Simulation summary

Li5AgO3 (C2/m), compare: mixture; DFT-LDA; V_LDA 9.17 Å³/atom; LDA-calculated formation enthalpy ΔHf at 0 K -1.760 eV atom⁻¹
BaAl3 (Cmcm), compare: mixture; DFT-LDA; V_LDA 24.58 Å³/atom; LDA-calculated formation enthalpy ΔHf at 0 K -0.243 eV atom⁻¹
Pt1 Tl1 (P6/mmm), compare: structure; DFT-LDA; V_LDA 20.87 Å³/atom; LDA-calculated formation enthalpy ΔHf at 0 K -0.125 eV atom⁻¹
Ba(OH)2 (C2), compare: structure; DFT-LDA; V_LDA 12.34 Å³/atom; LDA-calculated formation enthalpy ΔHf at 0 K -2.061 eV atom⁻¹ [expt.: Ba(OH)2 (phase not stated): formation enthalpy -944.7 kJ/mol (298 K); Ba(OH)2 (P21/c): volume 12.44 Å³/atom (200 K, diffraction)]